DFT results

1. In7P5As2 (space group C2, #5), ordered, space group C2, 48% unlike pairs: r²SCAN hole mass (harmonic mean over directions) 0.129 m_e
2. KLaZrBiO6 (space group F-43m, #216): PBE (remark: doubtful: it includes the strain energy of another functional's geometry) formation energy -2.14 eV per atom
3. ordered Ge1.5Si1.5N4 (space group Cc, #9): r²SCAN+D3(BJ) (remark: doubtful) hole mass (harmonic mean over directions) 1.366 m_e
4. Rb3CsCl3I (space group Pm-3m), -2% uniaxial strain along [110]: SevenNet-l3i5 (machine-learned potential) volume 43.5 Å³ per atom
5. ZrV3Si4 (space group Pm, #6): PET-MAD-S 1.6 (machine-learned potential) volume 14.1 Å³ per atom
6. ordered W0.5Mo0.5 (space group Cmmm, #65): EAM (force field) bulk modulus 292 GPa
7. NaCl-type InAs: PBE (remark: without LO-TO splitting) highest zone-center phonon 110 cm⁻¹; vs observed: InAs (F-43m): highest zone-centre phonon = 214.8 cm⁻¹
8. Pb2RuNbO6 (space group P4/mmm, #123), +2% isotropic strain within the (001) plane: MACE-MPA-0 (machine-learned potential) volume 13.8 Å³ per atom
9. V3WSi8 (space group Immm, #71): PBEsol density of states within about 0.4 eV of the Fermi level 0.379 states/eV per atom
10. MgPt2In3 (space group R3m, #160): PET-OMat-S (machine-learned potential) volume 22.2 Å³ per atom
11. ordered In0.75Ga0.25P (space group I422, #97): PBEsol density of states within about 0.2 eV of the Fermi level 0.537 states/eV per atom
12. ordered Hf0.5Zr0.5S2 (space group P4/mmm, #123): PET-MAD-S 1.6 (machine-learned potential) volume 20.1 Å³ per atom
13. GeSiCSn (space group P3m1, #156), +2.4% uniaxial deformation along [0001]: PBEsol density of states within about 0.2 eV of the Fermi level 0.095 states/eV per atom, energy relative to the unstrained cell 7.294 meV/atom, uniaxial stress, positive in tension 5.173 GPa
14. CsCl-type RhAl: MACE-MPA-0 (machine-learned potential) shear modulus (Hill average) 103.8 GPa, Young's modulus (Hill average) 266.2 GPa, elastic constant C11 318.8 GPa, elastic constant C12 146.2 GPa, elastic constant C44 117.4 GPa, Poisson's ratio (Hill average) 0.282
15. SnHgSe2 (space group P-6m2): LDA (remark: doubtful) density of states within about 0.2 eV of the Fermi level 0.065 states/eV per atom
16. Sb2Se5 (space group P21/c, #14): B3LYP calculated band gap 1.64 eV
17. NbTeF2 (space group P4/mmm, #123), +1.2% isotropic strain within the (001) plane: PBEsol strain normal to the (001) plane -0.184 %
18. B2NP (space group P3m1, #156): PET-OMat-S (machine-learned potential) volume 8.8 Å³ per atom
19. ordered W0.5Mo0.5Se0.5TeS0.5 (space group P3m1, #156), +1.5% isotropic strain within the (0001) plane: rev-vdW-DF2 volume 22.5 Å³ per atom
20. gahnite (ZnAl2O4): HSE06@PBE calculated band gap 5.68 eV
21. CuAu-ordered Al0.5Ga0.5As (space group P-4m2, #115), -3% isotropic strain within the (110) plane: PBE lattice constant a 4.056 Å, lattice constant c 5.564 Å, density 4.481 g/cm³, mean distance to the nearest neighbour 2.456 Å, shortest distance from Ga to its first shell of neighbours 2.465 Å, longest distance from Ga to its first shell of neighbours 2.465 Å
22. zinc blende SiC, +2% isotropic strain within the (001) plane: PBEsol energy relative to the unstrained cell 10.41 meV/atom, mean in-plane stress, positive in tension 8.052 GPa
23. Ge7Si5 (space group C2, #5): PET-MAD-S 1.6 (machine-learned potential) formation energy 0.00 eV per atom
24. orthorhombic GeS (space group Pnma, #62), -2% uniaxial deformation along [001]: GW (G0W0 from PBE) (remark: doubtful: the k-points may have missed a band edge, or a crossing of bands) calculated band gap 1.27 eV; vs observed: unstrained GeS (Pnma): band gap = 1.7 eV (approximate value)
25. HfZrNbS6 (space group P3m1, #156), under +3.6% shear between [1-100] and [11-20]: PBE+D3(BJ) mean distance to the nearest neighbour 2.508 Å, shortest distance from Hf to its first shell of neighbours 2.507 Å, longest distance from Hf to its first shell of neighbours 2.534 Å
26. MnFePBr, freestanding sheet: LDA density of states within about 0.2 eV of the Fermi level 0.656 states/eV per atom, spin polarisation near the Fermi level 56.44 %, largest spin moment on one atom 2.652 μB
27. ZrSiS (space group P4/nmm, #129): LDA bulk modulus 150 GPa; vs observed: bulk modulus = 141 GPa (tetragonal PbFCl-type, high-pressure synchrotron XRD)
28. rock salt HfC, +2% biaxial (001) strain at constant perpendicular cell length: RPBE density of states within about 0.2 eV of the Fermi level 0.139 states/eV per atom, energy relative to the unstrained cell 17.67 meV/atom, mean in-plane stress, positive in tension 10.51 GPa
29. GaBP2 (space group R3m, #160), -1.5% isotropic strain within the (0001) plane: r²SCAN volume 15.4 Å³ per atom
30. K2ZnF2Cl2 (space group I4/mmm, #139): PBEsol formation energy -2.05 eV per atom
31. FePt (space group R-3m, #166): PET-OMat-S (machine-learned potential) volume 14.1 Å³ per atom; vs observed: FePt (P4/mmm): volume = 13.70 Å³/atom (diffraction)
32. Sc2AlN3 (space group P-3m1): PBEsol (remark: without LO-TO splitting) highest zone-center phonon 698 cm⁻¹